{"formula": "W5MoN6", "sg": "Pmm2, No. 25", "xc": "PW91", "density of states within about 0.4 eV of the Fermi level [states/eV per atom]": 0.494}
{"formula": "BaCa2Bi2", "sg": "Cmc2_1, No. 36", "xc": "DFT (PBE)", "volume [Å³ per atom]": 38.7}
{"formula": "BaPbSn2F8", "case": "free-standing 2D crystal", "xc": "PBE+D3(BJ)", "ionization energy [eV]": 6.02}
{"formula": "Sr2PbTiO6", "sg": "P4mm, No. 99", "xc": "DFT (PBE)", "electron effective mass [electron masses]": 0.34}
{"formula": "VReS4", "case": "free-standing 2D crystal, biaxially strained in plane by +2%", "xc": "BLYP", "hole mass (harmonic mean over directions) [m_e]": 1.884}
{"formula": "Sb2Se3", "sg": "P2_1/m, No. 11", "xc": "PET-MAD-S 1.6 (machine-learned potential)", "remark": "doubtful: it relaxed to a cell whose proportions differ from the given one's by over 8%", "formation energy [eV per atom]": -0.26, "experiment": "Sb2Se3 (Pnma): formation enthalpy = -128.7 kJ/mol, or -0.26678 eV/atom (298.15 K)"}
{"formula": "GaP", "case": "free-standing 2D crystal, in the unit cell of GaAs", "xc": "DFT (PBE)", "lowest optical phonon at the zone centre (negative if imaginary) [cm⁻¹]": -66.80}
{"formula": "In2GaAlO6", "sg": "P-6m2, No. 187", "case": "biaxial ε_∥ = -0.75%, (0001) plane", "xc": "r2SCAN meta-GGA", "remark": "doubtful", "hole mass (harmonic mean over directions) [m_e]": 2.005}
{"formula": "L10 NiPt", "case": "antiferromagnetic order between adjacent (110) planes", "xc": "r2SCAN meta-GGA", "density of states within about 0.4 eV of the Fermi level [states/eV per atom]": 1.144, "largest spin moment on one atom [μB]": 0.742, "experiment": "Ni0.5Pt0.5 (alloy, Fm-3m): ordered moment = 0.28 μB (for Ni, magnetic diffuse neutron scattering)"}
{"formula": "Sc2Sb2S3Te2Se", "case": "sheet", "xc": "DFT (PBE)", "remark": "doubtful", "ionization energy [eV]": 4.73}
{"formula": "Si3C", "sg": "P-4m2, No. 115", "case": "biaxial ε_∥ = +2.4%, (001) plane", "xc": "DFT (PBEsol)", "density of states within about 0.2 eV of the Fermi level [states/eV per atom]": 0.099, "energy relative to the unstrained cell [meV/atom]": 11.22, "mean in-plane stress, positive in tension [GPa]": 5.127}
{"formula": "GaAl4As4Sb", "sg": "R3m, No. 160", "case": "-2.4% biaxial strain in (0001), no Poisson relaxation", "xc": "DFT (PBE)", "energy relative to the unstrained cell [meV/atom]": 14.42, "mean in-plane stress, positive in tension [GPa]": -4.049}
{"formula": "D022 VNi3", "case": "16 GPa", "xc": "DFT (PBE)", "lattice constant a [Å]": 3.453, "lattice constant c [Å]": 7.062, "density [g/cm³]": 8.953, "mean distance to the nearest neighbour [Å]": 2.442, "shortest distance from Ni to its first shell of neighbours [Å]": 2.442, "longest distance from Ni to its first shell of neighbours [Å]": 2.469, "experiment": "VNi3 (D022, I4/mmm) at ambient pressure: a = 3.542, c = 7.173 Å"}
{"formula": "MoMg", "sg": "Pm-3m, No. 221", "case": "in the unit cell of TiMg", "xc": "DFT (PBEsol)", "mean distance to the nearest neighbour [Å]": 2.879, "mean distance from the Mo site to its 8 nearest neighbours [Å]": 2.879}
{"formula": "PbTiO3", "sg": "Amm2, No. 38", "xc": "GW (G₀W₀@PBE)", "theoretical band gap [eV]": 4.00}
{"formula": "zinc-blende AlP", "sg": "F-43m, No. 216", "case": "ε_[110] = +2.4%, uniaxial", "xc": "DFT (PBE)", "lowest optical phonon at the zone centre (negative if imaginary) [cm⁻¹]": 418.1}
{"formula": "AlBCO", "case": "sheet", "xc": "PW91", "remark": "doubtful", "ionization energy [eV]": 4.51}
{"formula": "ScInN2", "sg": "R-3m, No. 166", "xc": "r²SCANh", "theoretical smallest direct gap [eV]": 3.452}
{"formula": "Pd2GeSi", "sg": "P2_1/m, No. 11", "xc": "optB86b-vdW", "formation energy [eV per atom]": -0.49}
{"formula": "Nb2O5", "sg": "Pmmn, No. 59", "xc": "vdW-DF-cx", "theoretical smallest direct gap [eV]": 2.799, "experiment": "Nb2O5 (orthorhombic, Pbam): band gap = 3.5 eV"}
{"formula": "Ni6MoSi6", "sg": "P6/mmm, No. 191", "case": "biaxial ε_∥ = +2.4%, (0001) plane", "xc": "GFN1-xTB (tight binding)", "volume [Å³ per atom]": 14.1}
{"formula": "Sr3SnO4", "case": "free-standing 2D crystal", "xc": "PBE+rVV10L", "remark": "doubtful", "electron affinity [eV]": 2.50}
{"formula": "HfTaSi4", "sg": "F222, No. 22", "xc": "PET-OMAD-S (machine-learned potential)", "formation energy [eV per atom]": -0.59}
{"formula": "InGaSe2", "case": "free-standing 2D crystal, ε_xx = +2%, other strain components zero, x ∥ shortest lattice vector", "xc": "DFT (PBEsol)", "lowest optical phonon at the zone centre (negative if imaginary) [cm⁻¹]": 43.82}
{"formula": "Hf2ZrSSe5", "sg": "P3m1", "case": "+0.5% biaxial strain in the (0001) plane", "xc": "rev-vdW-DF2", "theoretical band gap [eV]": 0.30}
{"formula": "Pt3Se4Te2", "sg": "P3m1", "case": "-2% biaxial strain in the (0001) plane", "xc": "rev-vdW-DF2", "volume [Å³ per atom]": 21.7}
{"formula": "ScBi2AlO6", "sg": "R-3, No. 148", "xc": "mBJ", "theoretical band gap [eV]": 3.55}
{"formula": "H2SeO3", "sg": "P1, No. 1", "case": "6 GPa", "xc": "GLLB-SC", "hole mass (harmonic mean over directions) [m_e]": 2.064}
{"formula": "D022 TiAl3", "sg": "I4/mmm", "case": "at 1.5 GPa", "xc": "PET-OMAD-S (machine-learned potential)", "volume [Å³ per atom]": 15.4}
{"formula": "Ba2ZrRuO6", "sg": "P4/mmm, No. 123", "xc": "SevenNet-0 (machine-learned potential)", "remark": "not the ground state", "shear modulus (Hill average) [GPa]": 72.98, "Young's modulus (Hill average) [GPa]": 188.2, "elastic constant C11 [GPa]": 255.0, "elastic constant C12 [GPa]": 94.20, "elastic constant C13 [GPa]": 96.83, "elastic constant C33 [GPa]": 256.8}
{"formula": "LaTi2ScO6", "sg": "Cm, No. 8", "xc": "SevenNet-l3i5 (machine-learned potential)", "volume [Å³ per atom]": 12.5}
{"formula": "CuAu-type NaBi", "xc": "DFT (PBEsol)", "volume [Å³ per atom]": 28.0}